Task: estimate the r²SCAN result for orthorhombic SrCa2Sb2 (Pnma).
Answer: volume 34.4 Å³/atom

Q: What does r2SCAN+rVV10 give for Sc2CBr2 (R-3m)?
A: The volume is 19.9 Å³/atom.

Task: estimate the r²SCAN result for orthorhombic LaCoNi (Imma).
Answer: volume 16.5 Å³/atom

Task: estimate the r2SCAN+U result for orthorhombic FeAsO4 (C222_1).
Answer: volume 16.1 Å³/atom
Experimentally, FeAsO4 (P21/c) has a volume of 12.36 Å³/atom (diffraction).

Q: What does r²SCAN give for ε-Cu3Sb (Pmmn)?
A: The volume is 14.6 Å³/atom.

Q: What does r²SCAN give for monoclinic Cs2Ag2SnS4 (P2/c)?
A: The volume is 28.7 Å³/atom.

Task: estimate the r²SCAN result for hexagonal Ir6Sn3B2Sb2 (P-62m).
Answer: volume 16.7 Å³/atom

Task: estimate the PBE result for orthorhombic Sr2PtAg (Amm2).
Answer: volume 29.1 Å³/atom

Q: What does vdW-DF3-opt2 give for Pm2SnI2 (R-3m)?
A: The volume is 36.1 Å³/atom.

Q: What does r²SCAN give for rhombohedral ordered Ga1.5Al0.5O3 (R3)?
A: The volume is 9.3 Å³/atom.

Q: What does r²SCAN give for trigonal NiCuAl3 (P3m1)?
A: The volume is 14.0 Å³/atom.

Task: estimate the r2SCAN+rVV10 result for alpha-TiNBr (Pmmn).
Answer: volume 18.2 Å³/atom
When it is measured, the volume is 18.26 Å³/atom (diffraction).

Q: What does r²SCAN give for tetragonal Nb5GaSn2 (I4/mcm)?
A: The volume is 18.4 Å³/atom.
In experiments on it, the volume is 18.13 Å³/atom (diffraction).

Task: estimate the r2SCAN+rVV10 result for Lu3InTe5 (P21/m).
Answer: volume 32.5 Å³/atom

Task: estimate the rev-vdW-DF2 result for TiTe3 (P21/m).
Answer: volume 26.9 Å³/atom

Q: What does r2SCAN+rVV10 give for tetragonal NaAlTe2 (I-42d)?
A: The volume is 33.1 Å³/atom.